DFT results

Task: estimate the r2SCAN result for Zn3ScAs3 (space group #186).
Answer: volume 20 Å³/atom

Task: estimate the r2SCAN result for Nb7LaO19 (space group #188).
Answer: volume 13 Å³/atom
Measurements on Nb7LaO19 (P321) find a volume of 12.58 Å³/atom (diffraction).

Q: What does r2SCAN+rVV10 give for Mo4HgCa3O16 (space group #81)?
A: The volume is 13 Å³/atom.

Task: estimate the r2SCAN+rVV10 result for SnOHF (space group #19).
Answer: volume 14 Å³/atom

Q: What does r2SCAN give for Al4GeO8 (space group #14)?
A: The volume is 9 Å³/atom.

Q: What does r2SCAN give for GaNiCoMn (space group #216)?
A: The volume is 12 Å³/atom.

Task: estimate the r2SCAN result for Ir2MnCa2 (space group #71).
Answer: volume 21 Å³/atom

Task: estimate the LDA result for InGaO3 (space group Pna21).
Answer: volume 10 Å³/atom
Measurements on InGaO3 (P63/mmc) find a volume of 11.42 Å³/atom (diffraction).